compound & symmetry & system & lab value & theory & remark & result \\
\hline
InGa$_{4}$AlP$_{6}$ & #146 & - & - & MACE-MPA-0 (machine-learned potential) & - & lowest zone-centre optic mode frequency (negative when imaginary) 76.85 cm^-1 \\
wurtzite GaN & - & +1% (0001) biaxial strain & unstrained GaN (P63mc): volume = 11.52 Å³/atom (diffraction) & GFN1-xTB (tight binding) & - & cell volume per atom 13.2 Å³/atom \\
WNb3S7Se & P3m1 & - & - & revTPSS & doubtful & average DOS within approximately ±0.4 eV of the Fermi level 0.525 states/eV per atom \\
YLuO3 & R3c & - & - & PBE0 & - & calculated E$_{g}$ 6.76 eV \\
CsTi2P2 & I4/mmm & - & - & SCAN & doubtful: it includes the strain energy of another functional's geometry & formation enthalpy -0.93 eV/atom \\
HfTa$_{3}$O$_{8}$ & #148 & pressurized to 1.5 GPa & - & DFT (PBEsol) & - & average DOS within approximately ±0.4 eV of the Fermi level 0.640 states/eV per atom \\
TiSiC2 & P63mc & - & - & PET-OMat-S (machine-learned potential) & - & G$_{H}$ 79.76 GPa; Young's modulus (Voigt–Reuss–Hill average) 208.4 GPa; elastic stiffness constant C$_{11}$ 328.0 GPa; elastic stiffness constant C$_{12}$ 107.0 GPa; elastic stiffness constant C$_{13}$ 121.6 GPa; elastic stiffness constant C$_{33}$ 264.2 GPa \\
CoAl$_{3}$ & #123 & under uniaxial strain of +2.4% in the [100] direction & - & PET-OMat-S (machine-learned potential) & - & lowest zone-centre optic mode frequency (negative when imaginary) 41.34 cm^-1 \\
Fe$_{3}$CoB$_{4}$ & #6 & under uniaxial strain of +1% in the [001] direction & - & r2SCAN meta-GGA & - & lattice parameter along the a axis 3.978 angstrom; b 2.929 angstrom; c-axis length 5.494 angstrom; density 6.998 g/cm^3; mean nearest-neighbor separation 1.954 angstrom; minimum distance from Fe to its nearest neighbors 2.098 angstrom \\
SnSSe & #44 & - & SnSSe (alloy, P-3m1): band gap = 1.59 eV (nanostructure, diffuse reflectance) & PBE+D3(BJ) & - & calculated E$_{g}$ 0.00 eV \\
Li2SbAsO6 & R-3 & R-3 order with 100% unlike pairs & - & SCAN & doubtful & hole effective mass (harmonic mean over directions) 3.233 mₑ \\
V$_{2}$TaCrC$_{4}$ & #12 & - & - & DFT (PBE) & - & magnetic moment 0.15 μ_B/atom \\
μ-Nb$_{7}$Co$_{6}$ & - & - & - & DFT (PBE) & - & average DOS within approximately ±0.4 eV of the Fermi level 1.118 states/eV per atom \\
Zn$_{4}$S$_{3}$Se & #156 & - & - & HSE06@PBE & - & calculated E$_{g}$ 2.73 eV \\
YScGaN3 & Imm2 & on the lattice of YScInN3 & - & LDA (VWN) & - & calculated E$_{g}$ 1.06 eV \\
HfSnO$_{4}$ & #65 & under uniaxial strain of -1% in the [010] direction & - & HSE06@PBE & - & calculated E$_{g}$ 3.93 eV \\
Hf$_{2}$Zr$_{2}$C$_{3}$N & #160 & under uniaxial strain of +1% in the [0001] direction & - & DFT (PBEsol) & - & average strain perpendicular to the loading direction -0.207 % \\
LiMgP & #129 & - & - & BLYP & - & lowest zone-centre optic mode frequency (negative when imaginary) -110.8 cm^-1 \\
Mg$_{2}$SSe & #166 & +2.4% biaxial (11$\bar{2}$0) strain at constant perpendicular cell length & - & PBEsol+D3(BJ) & - & lowest zone-centre optic mode frequency (negative when imaginary) 127.2 cm^-1 \\
ScHO2 & P21/m & - & ScHO2 (orthorhombic): formation enthalpy = -1093.3 kJ/mol (298 K) & DFT-LDA & doubtful: it includes the strain energy of another functional's geometry & formation enthalpy -2.93 eV/atom \\
LaYAlScO$_{6}$ & #146 & - & - & PW91 & - & lowest zone-centre optic mode frequency (negative when imaginary) 119.5 cm^-1 \\
HfZrSnGeO8 & Pm & -1.5% uniaxial strain along [001], other dimensions held & - & PET-OMat-S (machine-learned potential) & - & strain energy 2.185 meV per atom; uniaxial stress σ (positive in tension) -3.905 GPa \\
SnSiO$_{4}$ & #216 & - & - & r2SCAN+D3(BJ)-ATM & - & Poisson's ratio ν$_{H}$ in the Hill approximation 0.404; polycrystalline longitudinal sound velocity 7.538 km/s; polycrystalline shear wave velocity 3.023 km/s; Debye temperature from elastic constants 363.1 K \\
SeBr & Aea2 & at 6 GPa & - & DFT-LDA & - & calculated E$_{g}$ 0.30 eV \\